| crystal | symmetry | case | experiment | theory | result |
|---|---|---|---|---|---|
| Sc₂CrMoN₅ | P3m1 | - | - | r2SCAN | calculated density 5.62 g/cc; formation energy ΔEcp relative to the most competing phases 72 meV per atom; cohesive energy (E_coh) 5.82 eV/atom; Fermi-level density of states 0.06 per eV per atom |
| BaNb₂Ni | P4bm | - | - | r2SCAN | atomic volume 28.6 Å^3/atom |
| YRuO₄(O₂)Cl | P2/m | - | - | r2SCAN+rVV10 | atomic volume 17.1 Å^3/atom |
| KCuNiF₆ | P2/m | - | - | r2SCAN+U | maximum on-site magnetic moment 1.63 μ_B; magnetization 0.00 T; abs(P(EF)) 0.00 %; energy of the lowest non-ferromagnetic order relative to the ferromagnetic state -115 meV per magnetic atom |
| CaZnHf2N4 | P63mc | - | - | r2SCAN | calculated density 8.55 g/cc; formation energy ΔEcp relative to the most competing phases 25 meV per atom; cohesive energy (E_coh) 5.90 eV/atom |
| Ti₃BC₂ | Cmcm | (010) slab | - | r2SCAN | E_vac − EF 4.29 eV |
| NiTaO₄ | I4₁md | - | - | r2SCAN+U | formation energy from the elements -2.21 eV/atom |
| Ni₂Cu | Immm | - | - | r2SCAN | formation energy from the elements 0.06 eV/atom |
| Cr₂SiBi | P1̄ | - | - | r2SCAN+rVV10 | atomic volume 18.8 Å^3/atom |
| SrTaCu₂As₃ | R3m | - | - | r2SCAN | atomic volume 19.6 Å^3/atom |
| orthorhombic WO2 | Pnma | - | WO2 (P21/c): volume = 11.09 Å³/atom (diffraction) | r2SCAN | atomic volume 10.9 Å^3/atom |
| Nb₆C | P3̄m1 | - | - | r2SCAN | atomic volume 16.9 Å^3/atom |